First-principles data

| formula | space group | system | functional | remark | result | measured |
|---|---|---|---|---|---|---|
| lead scandium tantalum sulfide (Pb2ScTaS6) | C2/m | - | PBE | - | V/N 23 Å^3/atom | - |
| magnesium cadmium tin selenide (Mg2CdSnSe4) | Pmm2 | - | rev-vdW-DF2 | - | V/N 28 Å^3/atom | - |
| scandium aluminum nitride (Sc4Al3N7) | R-3m | (0001) biaxial strain, ε = -1% | r2SCAN | - | (0001) out-of-plane strain 0.340 % | - |
| lithium metaborate (LiBO2) | P21/c | under uniaxial strain of -2.25% in the [001] direction | revTPSS | - | V/N 9 Å^3/atom | unstrained LiBO2 (P21/c): volume = 9.26 Å³/atom (diffraction) |
| norsethite BaMgC2O6 | R-3m | (10-10) biaxial strain, ε = +0.75% | PBE+D3 | - | calculated band gap E_g 4.1 eV | - |
| tin silicide (SnSi5) | Imm2 | under 0.5 GPa | GW (G₀W₀@PBE) | - | calculated minimum direct energy gap 1.065 eV | - |
| Ni5Cu3Sn4 | P3m1 | - | PBEsol | - | calculated band gap E_g 0.0 eV | - |
| boron monoarsenide (BAs) | F-43m | in the BP lattice | LDA | - | average high-frequency dielectric constant 9.198; long-wavelength index of refraction (isotropic average) 3.033; n_e − n_o 0.000 | unstrained BAs (F-43m): refractive index = 3.04 (at 908 nm, Fabry-Perot interference) |
| ordered PbSe0.2Te0.8 | I4/mmm | - | revTPSS | doubtful: it includes the strain energy of another functional's geometry | ΔE_f -0.4 eV atom⁻¹ | - |
| tin(IV) sulfide (SnS2) | Fd-3m | - | r2SCAN+D3(BJ) | - | relative energy vs. the P63mc polymorph 1.77 meV per atom | - |
| cubic cesium lead trichloride | Pm-3m | - | HSE06@PBE | - | calculated minimum direct energy gap 2.784 eV | - |
| zinc-blende niobium mononitride | - | - | SevenNet-0 (machine-learned potential) | - | ΔE_f -0.7 eV atom⁻¹ | NbN (phase not stated): formation enthalpy = -235.1 kJ/mol, or -1.218 eV/atom (298 K) |
| MgScSe2I | I-4m2 | - | PBEsol | - | hole effective mass (harmonic mean over directions) 1.166 mₑ; G_VRH 12.60 GPa; Young's modulus E in the Hill approximation 34.50 GPa; C11 53.15 GPa; C12 29.31 GPa | - |
| Rh | Fm-3m | - | vdW-DF-C09 | - | C44 207.9 GPa; polycrystalline Poisson's ratio ν (Hill average) 0.257; polycrystalline longitudinal elastic wave velocity v_l 6.431 km/s; transverse acoustic velocity v_T in polycrystalline form 3.677 km/s; θ_D from the mean sound velocity 509.2 K | C44 = 184.1 GPa (single crystal, 300 K), Poisson's ratio = 0.26 (fcc), longitudinal speed of sound = 6190 m/s (fcc, 293 K), transverse speed of sound = 3470 m/s, Debye temperature = 512 K (compiled low-temperature limit) |
| Co2Ni2CuPd | P3m1 | +2% uniaxial strain along [0001], other dimensions held | MACE-MPA-0 (machine-learned potential) | - | strain energy E_s 4.754 meV per atom; longitudinal stress in uniaxial tension (+) or compression (−) 6.152 GPa | - |
| NaAgLi2H8N4 | C2 | +3.6% axial strain along [001] at fixed cross-section | GLLB-SC | - | calculated minimum direct energy gap 5.069 eV | - |
| Li2ClF | P4/mmm | - | HSE06@PBE | - | calculated band gap E_g 7.9 eV | - |
| intermetallic Mg3Li2Au | P-3m1 | (10-10) biaxial strain, ε = +0.75% | RPBE | - | near-Fermi-level density of states (DOS, window half-width ≈ 0.2 eV) 0.350 states/eV per atom; strain energy E_s 0.697 meV per atom; ⟨σ_∥⟩ (tension positive) 0.680 GPa | - |
| ordered Hf0.2Zr0.8N | I4/m | - | PBE | - | lattice parameter a 7.248 Å; unit-cell parameter c 4.586 Å; mass per unit volume 8.456 g/cm^3; mean distance to the closest neighbouring atom 2.270 Å; shortest N–X distance (X in the first shell) 2.251 Å; distance from nitrogen to the furthest atom in its first coordination sphere 2.322 Å | - |
| niobium zirconium carbide (NbZrC2) | P4/mmm | - | r2SCAN | - | near-Fermi-level density of states (DOS, window half-width ≈ 0.2 eV) 0.288 states/eV per atom; ⟨v_F⟩ 7.238 10⁵ m/s | - |
| GeSiS4 | I-4 | -1% biaxial strain in the (001) plane | LDA | - | calculated minimum direct energy gap 2.433 eV | - |
| hafnium niobium nitride (HfNbN2) | P3m1 | - | LDA | - | DOS at the Fermi level 0.744 states/eV per atom; ⟨v_F⟩ 2.644 10⁵ m/s | - |
| tantalum manganese aluminum boride (Ta3MnAl2B) | Fd-3m | - | PBE | - | net spin moment 0.1 μB per atom | - |
| AGS (AgGaS2) | P-6m2 | - | r2SCAN+D3(BJ) | - | near-Fermi-level density of states (DOS, window half-width ≈ 0.2 eV) 0.345 states/eV per atom | - |
| TiAgIr2 | P4/mmm | - | PET-OMat-S (machine-learned potential) | - | C44 134.4 GPa; polycrystalline Poisson's ratio ν (Hill average) 0.293; polycrystalline longitudinal elastic wave velocity v_l 4.903 km/s; transverse acoustic velocity v_T in polycrystalline form 2.653 km/s; θ_D from the mean sound velocity 355.9 K | - |
| ScB2P3 | Cmcm | - | PBEsol | - | near-Fermi-level density of states (DOS, window half-width ≈ 0.4 eV) 0.258 states/eV per atom | - |
| TaNb4P5 | Amm2 | - | PBEsol | - | V/N 16 Å^3/atom | - |
| palladium nickel germanide (PdNi3Ge4) | Pm | - | PBE | - | lattice parameter a 5.506 Å; b 3.517 Å; unit-cell parameter c 5.981 Å; mass per unit volume 8.216 g/cm^3; mean distance to the closest neighbouring atom 2.396 Å; conventional-cell β 90.22 degrees | - |
| ordered AlAs0.4Sb0.6 | I-4m2 | - | PBE+D3(BJ) | - | hole effective mass (harmonic mean over directions) 0.194 mₑ; G_VRH 33.93 GPa; Young's modulus E in the Hill approximation 85.69 GPa; C11 112.5 GPa; C12 24.01 GPa | - |
| ordered Ti0.5Zr0.5O2 | R-3m | - | PBE | doubtful: it includes the strain energy of another functional's geometry | ΔE_f -3.0 eV atom⁻¹ | ZrTiO4 (orthorhombic alpha-PbO2 type, disordered, Pbcn): formation enthalpy = -2015 kJ/mol (powder, 298 K, oxide-melt solution calorimetry with tabulated oxide enthalpies) |
| Ti2CN | Pmmm | - | MACE-MPA-0 (machine-learned potential) | - | V/N 10 Å^3/atom | - |
| lead titanium oxide (PbTiO3) | Pm-3m | in the PbHfO3 lattice | LDA | doubtful | hole effective mass (harmonic mean over directions) 0.479 mₑ | - |